First-principles data

- Al5InP2As4 (space group P3m1), uniaxial strain ε = -1% along [1-100]: evGW@r2SCAN theoretical lowest direct band-gap energy E_dir 2.182 eV
- BeCu2HfTe4 (space group I-4): PET-MAD-S 1.6 (machine-learned potential) formation energy per atom -0.36 eV per atom
- Nb5Si3 (space group I4/mcm), -3.6% biaxial strain in the (110) plane, other dimensions held: PBEsol theoretical E_gap 0.00 eV [observed: unstrained Nb5Si3 (I4/mcm): band gap 0 eV (metallic, no gap)]
- SrHfGe2O6 (space group F-43m): HSE06 mass density 7.002 g/cm3, average nearest-neighbor distance ⟨d_NN⟩ 2.071 Å, lattice constant a 7.837 Å, mean first-shell distance at the Ge site 2.473 Å
- TiVO4 (space group I-4m2), -1.5% biaxial strain in the (001) plane: PET-OMat-S (machine-learned potential) atomic volume 11.5 Å³/atom
- CrPt6Au (space group P4/mmm), spins alternating (100) planes: r²SCAN lattice constant a 3.944 Å, c lattice constant 7.883 Å, mass density 19.23 g/cm3, average nearest-neighbor distance ⟨d_NN⟩ 2.740 Å
- Sr4Au2O (space group P21/m): MACE-MPA-0 (machine-learned potential) atomic volume 32.7 Å³/atom
- IrCo5Ag2 (space group Amm2), +1% uniaxial strain along [001], other dimensions held: r²SCAN total magnetic moment per atom 1.36 μ_B/atom
- Cu2Sb-type MnAlGe (space group P4/nmm): LDA electronic density of states near the Fermi level (within about 0.2 eV) 0.613 states/eV per atom, degree of spin polarisation around E_F -20.93 %, max. atomic spin moment m_s 2.120 Bohr magnetons [observed: ordered moment 1.4 μB (powder, for Mn, neutron diffraction)]
- Hg3Zn5S6Se2 (space group P3m1), -1.6% equibiaxial strain in (0001): HSE06 theoretical E_gap 0.58 eV
- W2Mo2SeTe7 (space group Cm), +1% biaxial strain in the (100) plane: r2SCAN+rVV10 E(ε) − E(0) 2.398 meV per atom, average in-plane normal stress (+ tensile, − compressive) 1.579 GPa
- BiInS3 (space group Cmc21): HSE06+D3(BJ) theoretical E_gap 2.33 eV [observed: BiInS3 (Pnma): band gap 1.3 eV (film, 500 nm, optical absorption)]